PET-OMAD-S (machine-learned potential) run on VTa3O10 (space group Amm2), (001) in-plane biaxial strain of +0.8% finished: V/N = 16 A^3/atom
optB86b-vdW run on face-centered cubic Ba finished: V/N = 59 A^3/atom [experiment: Ba (Im-3m): volume = 63.44 Å³/atom (300 K, diffraction)]
PBE run on Ta2O5 (space group I4/mmm) finished: V/N = 19 A^3/atom [experiment: Ta2O5 (Pmmm): volume = 12.73 Å³/atom (diffraction)]
LDA run on ZrW2TiSi4 (space group Pmm2), +0.5% biaxial strain in the (100) plane finished: V/N = 15 A^3/atom